DFT results

When Si$_{3}$Ge$_{2}$Sn [P3m1] is calculated with revTPSS, the calculated direct gap E$_{g}$,dir is 0.275 eV.

We ran DFT (PBEsol) on rock-salt CsCl [Fm-3m] and found that its calculated direct gap E$_{g}$,dir is 4.959 eV. In the lab, CsCl (Pm-3m) shows a band gap of 8.0 eV.

We ran PBE+D3 on the (010) surface of GeSiO$_{4}$ [Pmn2$_{1}$] (17.3 Å thick layer) and found that its calculated direct gap E$_{g}$,dir is 3.038 eV.

When the (110) surface of zinc-blende BP [F-43m] (6.4 Å film) is calculated with DFT (PBE), the calculated direct gap E$_{g}$,dir is 1.539 eV. Experiment gives BP (F-43m) a smallest direct gap of 4.25 eV (film, photo- and electroreflectance).

We ran DFT (PBE) on the (11-20) surface of HgZnS$_{2}$ [P3m1] (7.9 Å thick layer) and found that its calculated direct gap E$_{g}$,dir is 1.591 eV.

We ran DFT (LDA) on the (100) surface of Al$_{2}$AsSb [P-4m2] (19.1 Å thick layer) and found that its calculated direct gap E$_{g}$,dir is 1.097 eV.

We ran DFT (LDA) on alpha-Ga2O3 [R-3c] and found that its calculated direct gap E$_{g}$,dir is 2.949 eV. Measurements on it find a smallest direct gap of 5.3 eV (α (corundum)).

When a nanosheet of Bi$_{4}$SSe$_{5}$ [C2/m] (number of layers: 1) is calculated with HSE06@PBE, the calculated direct gap E$_{g}$,dir is 1.745 eV.

When the (110) surface of CdSiBi$_{2}$ [I-42d] (6.9 Å thick layer) is calculated with HSEsol, the calculated direct gap E$_{g}$,dir is 0.367 eV.

When the (11-20) surface of wurtzite ZnTe [P6$_{3}$mc] (4.2 Å thick layer) is calculated with HSE06@PBE, the calculated direct gap E$_{g}$,dir is 3.550 eV. When ZnTe (P63mc) is measured, the optical gap is 3.13 eV (nanostructure, 1.5 nm, (11-20) face, UV-Vis absorption).

When the (110) surface of CsCl-type CsBr [Pm-3m] (12.0 Å film) is calculated with PBE+D3(BJ), the calculated direct gap E$_{g}$,dir is 4.045 eV. As measured, bulk CsBr (Pm-3m) has a band gap of 7.3 eV.

When the (11-20) surface of TeO3 [R-3c] (12.6 Å film) is calculated with PBE+D4 (remark: doubtful: the gap is so narrow that the bands may be crossed or inverted), the calculated direct gap E$_{g}$,dir is 0.063 eV.

We ran PBE0@PBE on the (0001) surface of α-Li$_{3}$Sb (8.3 Å thick layer) and found that its calculated direct gap E$_{g}$,dir is 2.628 eV. When Li3Sb (Fm-3m) is measured, the smallest direct gap is 3.1 eV (film, optical).

When the (110) surface of CaH$_{2}$ [Fm-3m] (11.4 Å thick layer) is calculated with hybrid DFT (HSE06), the calculated direct gap E$_{g}$,dir is 1.748 eV.

When the (110) surface of zinc-blende GaSb [F-43m] (10.8 Å thick layer) is calculated with PW91, the calculated direct gap E$_{g}$,dir is 0.753 eV. As measured, bulk GaSb (sphalerite, F-43m) has a band gap of 0.72 eV (at Γ).

We ran DFT (LDA) on the (001) surface of CaMgSi [Pnma] (16.5 Å thick layer) (remark: doubtful: the gap is so narrow that the bands may be crossed or inverted) and found that its calculated direct gap E$_{g}$,dir is 0.194 eV. Experimentally, bulk CaMgSi (Pnma) has a band gap of 0.26 eV (photoemission).

We ran GLLB-SC on 1T-SnSe2 [P-3m1] and found that its calculated direct gap E$_{g}$,dir is 1.368 eV. In the lab, SnSe2 (P-3m1) shows a smallest direct gap of 1.97 eV (CdI2 type, single crystal, 77 K, allowed direct transitions, optical absorption edge).

We ran PBEsol+D3(BJ) on the (001) surface of high-temperature clinoenstatite (MgSiO3) [C2/c] (7.4 Å film) and found that its calculated direct gap E$_{g}$,dir is 2.608 eV. Experimentally, bulk MgSiO3 (enstatite, Pbca) has a band gap of 8.8 eV (300 K, normal-incidence specular reflectance).

We ran HSE06@PBE on Zn$_{2}$SeTe [Pmn2$_{1}$] and found that its calculated direct gap E$_{g}$,dir is 1.737 eV. As measured, ZnSe0.5Te0.5 (alloy, F-43m) has a band gap of 2.3 eV.

When the (100) surface of Bi$_{2}$Se$_{3}$ [Pnma] (11.7 Å thick layer) is calculated with HSE06@PBE, the calculated direct gap E$_{g}$,dir is 1.555 eV. Experimentally, bulk Bi2Se3 (quintuple-layer structure, R-3m) has a band gap of 0.3 eV (ARPES).

When the (100) surface of BPS$_{4}$ [I-4] (13.2 Å thick layer) is calculated with DFT (PBEsol), the calculated direct gap E$_{g}$,dir is 2.179 eV. When bulk BPS4 (alloy, Ibam) is measured, the band gap is 3.3 eV (UV-vis-NIR spectroscopy).

When the (100) surface of InGa$_{2}$As$_{3}$ [Imm2] (6.1 Å thick layer) is calculated with PBE0@PBE, the calculated direct gap E$_{g}$,dir is 2.037 eV.

When CuPt-ordered InGaP$_{2}$ [R3m] is calculated with DFT (r2SCAN), the calculated direct gap E$_{g}$,dir is 1.079 eV. Experiment gives it a band gap of 1.8 eV (CuPt-ordered, 298 K, approximate, spontaneously ordered sample).

We ran HSE06@PBE on Cs2PtC2 [P-3m1] and found that its calculated direct gap E$_{g}$,dir is 2.073 eV.

When a slab cut parallel to the (10-10) plane of Al$_{6}$C$_{3}$SeS$_{2}$ (film thickness ca. 10 Å, Miller–Bravais indices {11-20} in the hexagonal parent, Sc substitution at the outermost Al positions) is calculated with SCAN, the calculated direct gap E$_{g}$,dir is 1.856 eV.

When a sheet of BiSbTe3 [R3m] (2 layers) is calculated with DFT (LDA), the calculated direct gap E$_{g}$,dir is 0.463 eV.

We ran optB88-vdW on the (001) surface of diamond cubic Si [Fd-3m] (5.5 Å film, hydrogen-capped) and found that its calculated direct gap E$_{g}$,dir is 2.304 eV. In the lab, bulk Si (Fd-3m) shows a smallest direct gap of 3.4 eV (298 K, at Γ).

When the (10-10) surface of wurtzite GaP (6.6 Å thick layer) is calculated with PBE0@PBE, the calculated direct gap E$_{g}$,dir is 3.055 eV. In experiments on GaP (P63mc), the band gap is 2.19 eV (nanostructure, film, 10 K, photoluminescence excitation).

When a nanosheet of WMoS$_{2}$Se$_{2}$ [Cm] (number of layers: 1) is calculated with r²SCAN+D3(BJ), the calculated direct gap E$_{g}$,dir is 1.731 eV. When WMoS2Se2 (alloy, P63/mmc) is measured, the optical gap is 1.74 eV (nanostructure, UV-Vis absorbance).

We ran PBEsol+D3(BJ) on the (10-10) surface of PbCa$_{2}$F$_{6}$ [P-3m1] (10.3 Å thick layer) and found that its calculated direct gap E$_{g}$,dir is 4.639 eV.

When the (100) surface of In$_{2}$AsSb [Pmn2$_{1}$] (4.5 Å thick layer) is calculated with HSEsol, the calculated direct gap E$_{g}$,dir is 1.980 eV. Experimentally, InAs0.50Sb0.50 (alloy, zinc blende, F-43m) has a band gap of 0.11 eV (film, 5 K, magneto-infrared transmission).

We ran DFT (PBE) on the (010) surface of Ge2STe [Cm] (8.1 Å film) and found that its calculated direct gap E$_{g}$,dir is 1.130 eV.